alpha-PbO (P4/nmm) (-1.5% biaxial strain parallel to (001)) was studied in HSE06, where its computed minimum vertical band gap equals 3.144 eV. Experiment gives unstrained PbO (P4/nmm) a smallest direct gap of 2.84 eV (300 K, optical absorption).